Computed values

Compound & Symmetry & Case & Theory & Remark & Largest on-site spin moment [μB] & measured \\
\hline
GeCr2SiS6 & R3 & - & LDA & not the ground state & 3.134 & - \\
VHfO4 & Cmmm & - & LAK & - & 1.024 & - \\
SnCr3As7 & P-1 & - & PBE & - & 3.190 & - \\
BiFeO3 (bismuth ferrite) & R3c & spins antiparallel between neighbouring (0001) planes & PBE & - & 3.639 & BiFeO3 (R3c): ordered moment 3.9 μB (for Fe, give or take 0.2, including the spin that spreads onto neighbouring oxygen, at 5 K, by inelastic neutron scattering, on a single crystal) \\
orthorhombic PVO4 & Cmcm & - & r2SCAN+D3(BJ)-ATM & not the ground state & 1.524 & ordered moment 0.8 μB (for V, at 2 K, by neutron diffraction, on a powder) \\
Cu3GdS3 & R-3 & - & PBE+U & - & 6.870 & - \\
spinel iron indium sulfide & - & - & HSE06 & - & 3.393 & - \\
MnCr2TiO6 & R3 & - & PBEsol & - & 4.181 & - \\
MnHgTe2 & Pmmm & - & HSE03 & - & 4.453 & - \\
Ba3Ti4Cr2O15 & C2 & - & PBE+U & - & 2.070 & - \\
VNiBa2O6 & Fm-3m & - & PBE+U & - & 1.750 & - \\
Ga4Ni3B3O15 & P1 & - & r2SCAN & - & 1.810 & - \\
NiLiSbO4 & Imma & - & PBE+U & - & 1.770 & - \\
Gd4Ni13C4 & Cmmm & - & PBE+U & - & 6.910 & - \\
CsRbMnO3 & Cmce & - & r2SCAN & - & 2.830 & - \\
MnCaTe2 & C2/m & [010] axis strained uniaxially by -2.25% & revPBE & - & 4.166 & - \\
Ga2FeTe4 & P-42m & - & SCAN & - & 3.285 & - \\
spinel manganese chromite & - & - & r2SCAN & - & 4.376 & - \\
SbFeO2F2 & C2/c & (100) plane strained biaxially by +2% & LDA & - & 4.115 & - \\
Ga3Mn3VTa2 & Ima2 & - & PBE & - & 2.410 & - \\
EuK3RbBr6 & R-3c & - & PBE+U & - & 6.740 & - \\
Co2GaO4 & I41/amd & - & r2SCAN & - & 2.900 & - \\
NiMnF4 & Cmmm & - & PBE0 & - & 4.622 & - \\
V2FeMnO7 & C2 & - & HSE06 & - & 4.073 & - \\